optB88-vdW predicts that chalcopyrite AgAlS2 has an a of 5.749 Å and a lattice parameter c of 10.407 Å. When AgAlS2 (I-42d) is measured, a = 5.707, c = 10.28 Å (chalcopyrite, 298 K).
vdW-DF2 predicts that karrooite (MgTi2O5) has an E_form of -3.35 eV atom⁻¹. As measured, it has a formation enthalpy of -2509 kJ/mol, or -3.251 eV/atom (298 K, NIST-JANAF thermochemical tables).
rVV10 gives gurimite (Ba3V2O8) an E_form of -3.10 eV atom⁻¹.
rev-vdW-DF2 gives Ba2YCu3O7 (Pmmm) an atomic volume of 13.3 Å3/atom. As measured, it has a volume of 13.24 Å³/atom (diffraction).
r2SCAN gives Ca3Al2Si3O12 garnet a static relative permittivity of 8.6. As measured, it has a static permittivity of 7.6 (grossularite garnet).
optB88-vdW gives rock-salt YbAs an Yb spin magnetic moment ms of 0.00 μB. In the lab, it shows an ordered moment of 0.85 μB (for Yb).
HSE06, corrected for spin-orbit coupling predicts that sillenite-type Bi12GeO20 has a calculated band gap Eg of 3.35 eV. In the lab, it shows a band gap of 3.25 eV (optical).
optB86b-vdW predicts that TaCl3 (C2/m) has a magnetic moment per atom of 0.00 Bohr magnetons per atom.
HSEsol predicts that Pb3Bi(PO4)3 (Cc) has an atomic volume of 14.6 Å3/atom.
PBE gives In4Te3 (Pnnm) an a of 13.041 Å, a b-axis lattice constant of 16.104 Å and a lattice parameter c of 4.514 Å. Experiment gives In4Te3 (Pnnm) a = 12.756, b = 15.63, c = 4.441 Å (diffraction, on the paper's own axes).
PBE+D3 gives Cs2CrO4 (Pnma) an atomic volume of 21.6 Å3/atom. In experiments on it, the volume is 20.71 Å³/atom (diffraction).
revPBE gives RbC8 (Fddd) an a of 4.991 Å, a b-axis lattice constant of 8.649 Å and a lattice parameter c of 23.482 Å. Experimentally, it has a = 4.95, c = 22.78 Å (on the paper's own axes).
RPBE gives alpha-BeSO4 an atomic volume of 12.9 Å3/atom. Measurements on it find a volume of 11.59 Å³/atom (diffraction).
TASK predicts that α-NaFeO2-type KBiSe2 (after r2SCAN+rVV10 structural relaxation) has a calculated band gap Eg of 2.16 eV. Experiment gives it a band gap of 1.09 eV (powder, diffuse reflectance).
PBE+U gives NbFeSb half-Heusler a vL of 5.70 km s⁻¹, a shear-wave speed of 3.10 km s⁻¹ and a Debye temperature of 394 K. In the lab, it shows a Debye temperature of 375 K (polycrystal, calorimetric, C/T vs T² fit below 11 K).
r2SCAN+rVV10 with independent particles and HSE06's gap, where absorption reaches 1 per μm gives tetragonal BiOI (P4/nmm) (after r2SCAN+rVV10 structural relaxation) (remark: by direct transitions alone, 0.52 eV above the indirect gap) a calculated Eg^opt of 2.86 eV. In the lab, it shows a band gap of 1.7 eV (tetragonal).
r2SCAN gives zinc-blende CuCl (F-43m) an E_form of -0.55 eV atom⁻¹. Measurements on it find a formation enthalpy of -137.2 kJ/mol.
revPBE+D3 gives C14 HfAl2 an atomic volume of 16.6 Å3/atom.
PET-OMat, Reuss's bound at 300 K, on a structure that the potential relaxed and DFT didn't gives wolframite-type MgWO4 a bulk elastic modulus of 126 GPa. Experiment gives MgWO4 (P2/c) a bulk modulus of 160 GPa (wolframite, powder, high-pressure x-ray diffraction).
MS2 gives hübnerite (MnWO4) (remark: without LO-TO splitting) a highest phonon wavenumber at q = 0 (without LO–TO splitting) of 823 1/cm. As measured, it has a highest zone-centre phonon of 885 cm⁻¹ (Raman scattering).
optB86b-vdW predicts that PdH (Fm-3m) has an atomic volume of 8.7 Å3/atom. In the lab, PdH (Fm-3m) shows a volume of 8.52 Å³/atom (diffraction).
revTPSS gives Cs2ZnGe3Se8 (P2_12_12_1) an a of 7.637 Å, a b-axis lattice constant of 13.415 Å and a lattice parameter c of 17.775 Å. When Cs2ZnGe3Se8 (P212121) is measured, a = 7.576, b = 12.619, c = 17.654 Å (293 K, diffraction, on the paper's own axes).
rVV10 gives α-BeCl2 (Ibam) an atomic volume of 21.6 Å3/atom. In experiments on it, the volume is 22.58 Å³/atom (diffraction).
LDA predicts that rock-salt EuTe (Fm-3m) has a bulk elastic modulus of 44 GPa. In the lab, it shows a bulk modulus of 40 GPa (high-pressure compression).
HSE06+D3 gives LaRhO3 (Pnma) a calculated band gap Eg of 2.20 eV. When it is measured, the band gap is 1.6 eV (perovskite, approximate value).
rVV10 gives CoF2 (P4_2/mnm) a bulk elastic modulus of 111 GPa. In the lab, CoF2 (P42/mnm) shows a bulk modulus of 104 GPa (at room temperature, by x-ray diffraction under pressure).
vdW-DF3-opt2 predicts that Ca12Al14O33 (I-4) (remark: without LO-TO splitting) has a highest phonon wavenumber at q = 0 (without LO–TO splitting) of 913 1/cm.
PBE predicts that BaHgS2 (Pmc2_1) has an atomic volume of 28.9 Å3/atom. When it is measured, the volume is 27.86 Å³/atom (296 K, diffraction).
BLYP predicts that Yb2Ni12P7 (P-6) has an E_form of -0.58 eV atom⁻¹.
PBE predicts that B4C (Cm) has a G_iso of 199 GPa, an aggregate Young's modulus of 466 GPa and a polycrystalline Poisson's ratio ν of 0.173. In the lab, B4C (R-3m) shows a shear modulus of 185 GPa (298 K) and a Poisson's ratio of 0.17 (ceramic, hot pressed). In the lab, B4C (rhombohedral, R-3m) shows a Young's modulus of 445 GPa (298 K).
r2SCAN gives olivine-type Cd2GeO4 (Pnma) an atomic volume of 13.8 Å3/atom. As measured, it has a volume of 13.54 Å³/atom (diffraction).
SCAN gives chalcopyrite CdSnP2 an E_form of -0.14 eV atom⁻¹. As measured, CdSnP2 (I-42d) has a formation enthalpy of -89.8 kJ/mol.